1. (11-20)-oriented wurtzite cadmium(II) telluride surface, 6.9 Å film: revPBE+D3(BJ) computed bandgap 2.15 eV [measured: CdTe (P63mc): band gap 1.47 eV (film, UV-Vis absorption)]
2. NaTh3 (Pm-3m, #221): r²SCAN computed bandgap 0.00 eV
3. (100)-oriented Hf3NbN4 surface (C2/m, #12), 10.4 Å film: r²SCAN computed bandgap 0.00 eV
4. CsI (caesium iodide) (Fm-3m, #225): HSE06@PBE computed bandgap 4.93 eV [measured: CsI (Pm-3m): optical gap 5.88 eV (9 K, three-photon spectroscopy)]
5. SrF2 (strontium difluoride), (111)-oriented film, about 10 Å thick, with H for the outermost F: HSE06 computed bandgap 5.35 eV
6. (100)-oriented SnSi2 surface (Imma, #74), 8.1 Å film, hydrogen-capped: r²SCAN computed bandgap 0.92 eV
7. InAl2N3 (Cm, #8): HSE06@PBE computed bandgap 2.96 eV
8. (0001)-oriented phenacite-type germanium(IV) nitride surface, 7.7 Å film: PBE0@PBE computed bandgap 2.81 eV